Formula, Space group, Case, Functional, Remark, Result, expt.
BaNiO3, P63mc, "Rb substituting for Ba, 1 in 6", HSE06, doubtful: it includes the strain energy of another functional's geometry, substitution energy 5.9 eV, -
AgPd₂Y₄, "R3̄m, #166", -, r²SCAN, -, cell volume per atom 25 Å^3/atom, -
Cl₂Si, "Pnma, #62", "Bi on the Si site (Bi_Si), 1-in-8 replacement", r2SCAN+rVV10, doubtful, total magnetic moment per cell 0.321 μ_B; maximum spin magnetic moment on a single atom 0.027 μ_B, -
ordered YTe₀.₅Se₀.₅, "R3m, #160", "neutral vacancy on the Y sublattice (V_Y) (site 2 of 2), periodic cell with 28 atoms", HSE06, -, electronic density of states near the Fermi level (within about 0.4 eV) 0.283 states/eV per atom, -
Br₂Ti, "C2/m, #12", -, rVV10, doubtful: the gap is so narrow that the bands may be crossed or inverted, computed energy band gap 0.1 eV, -
wurtzite SZn, "P6₃mc, #186", "C on the Zn site (C_Zn), 1-in-24 replacement", r²SCAN, -, computed largest gap near EF 1.454 eV; computed occupied-unoccupied gap 0.729 eV, "undoped SZn (2H, P63mc): band gap = 3.91 eV (2 K, gap at Gamma)"
BiGe₂SbTe₆, "Cm, #8", -, HSE06, -, computed energy band gap 0.0 eV, -
Al₄CuTi₂, "R3m, #160", "(112̄0)-oriented surface, 5.6 Å thick film", WC, doubtful: it includes the strain energy of another functional's geometry, specific surface energy 1.5 J m-2, -
GeNiSr₂, "R3m, #160", -, GGA-PBEsol, -, cell volume per atom 30 Å^3/atom, -
CoGe, Pnma, "(100) surface, 13.4 Å film", r2SCAN+rVV10, doubtful: the reference from which the result counts may be unsound, specific surface energy 2.1 J m-2, -
Mo₃S₅Se₃V, "P3m1, #156", -, PBEsol+DMFT, -, maximum long-time d-shell magnetic moment in the paramagnetic phase 0.517 μ_B; largest instantaneous d-electron local moment 1.845 μ_B, -
YSc4AlN6, Pm, "Sn substituting for Sc (site 4 of 4), 1 in 16", optB88-vdW, doubtful: it includes the strain energy of another functional's geometry, substitution energy 5.8 eV, -
Cu₂GeS₃, "Imm2, #44", "I on the S site (I_S) (next to 2 Cu and 2 Ge), 1-in-15 replacement", LDA, -, electronic density of states near the Fermi level (within about 0.4 eV) 0.133 states/eV per atom, -
FK₃O₄Se, "I4/mcm, #140", "Br on the F site (Br_F), 1-in-4 replacement", PBEsol+D3, doubtful: the cell isn't fully relaxed, substitution energy 2.3 eV, -
CMoV, "P3m1, #156", "(112̄0)-oriented surface, 5.9 Å thick film", HSEsol, -, WF 3.9 eV, -
AsFeK, "P4/nmm, #129", "Cu on the Fe site (Cu_Fe), 1-in-8 replacement", GGA-PBEsol, doubtful, total magnetic moment per cell 0.048 μ_B; maximum spin magnetic moment on a single atom 0.503 μ_B, -
ordered Mg₀.₇₅Zn₀.₂₅Au, "P4/mmm, #123", "(110)-oriented surface, 4.6 Å thick film", r2SCAN+SOC, doubtful: it includes the strain energy of another functional's geometry, specific surface energy 0.9 J m-2, -
Br₂HK, "I4/mcm, #140", -, GGA-PBEsol, -, computed energy band gap 4.4 eV, -
Cs₂F₆FeRb, "Fm3̄m, #225", -, r2SCAN+rVV10, -, maximum spin magnetic moment on a single atom 4.169 μ_B, -
Cu₃La₂MgZn₄, "P4̄m2, #115", "neutral antisite La on the Mg sublattice (La_Mg), periodic cell with 40 atoms", GGA-PBEsol, -, electronic density of states near the Fermi level (within about 0.4 eV) 0.673 states/eV per atom, -
Ni₃Pt₄W₂, "C2/m, #12", "(100)-oriented surface, 8.1 Å thick film", BLYP, -, electronic density of states near the Fermi level (within about 0.2 eV) 0.891 states/eV per atom, -
Co₄IrTa, "F4̄3m, #216", "Fe on the Co site (Fe_Co), 1-in-16 replacement", HSE06, doubtful: it includes the strain energy of another functional's geometry, substitution energy -0.7 eV, -
Se₈TaZr₃, -, "P on the Se site (P_Se) (site 4 of 4) in a sheet, dopant: P, 6.25%", HSE03, -, electronic density of states near the Fermi level (within about 0.4 eV) 0.222 states/eV per atom, -
PdZn₇, "Fm3̄m, #225", "Mg on the Zn site (Mg_Zn) (next to 12 Zn), 1-in-28 replacement", HSE06, -, substitution energy 0.1 eV, -
BaSbAsP, Cm, -, LDA, doubtful: the gap is so narrow that the bands may be crossed or inverted, computed energy band gap 0.1 eV, -
CsAcS2, R-3m, "(11-20) surface, 4.4 Å film", HSEsol, -, computed energy band gap 3.4 eV, -
ordered PbS₀.₂Se₀.₆Te₀.₂, "I4mm, #107", "neutral H interstitial (Hᵢ), periodic cell with 30 atoms", GGA-PBEsol, -, computed largest gap near EF 0.275 eV; computed occupied-unoccupied gap 0.000 eV, -
Pd, -, "substitutional As dopant (As_Pd), 1-in-27 replacement", GGA-PBEsol, -, substitution energy -1.3 eV, -
Co₂Nb, "Fd3̄m, #227", -, HISS, "doubtful: the cells may be in different spin or electronic states, so their differences needn't come from the stated change", electronic density of states near the Fermi level (within about 0.4 eV) 0.697 states/eV per atom, -
NaN3, R-3m, "(10-10) surface, 6.3 Å film", LDA, -, E_vac − E_VBM 5.5 eV, -
Ag₇Cu₂, "P1̄, #2", "(001)-oriented surface, 12.0 Å thick film", LDA, -, WF 4.5 eV, -
BaNb₂O₆, "Pbam, #55", -, HSEsol, -, computed energy band gap 4.1 eV, "BaNb2O6 (C2221): band gap = 3.84 eV (powder, diffuse reflectance)"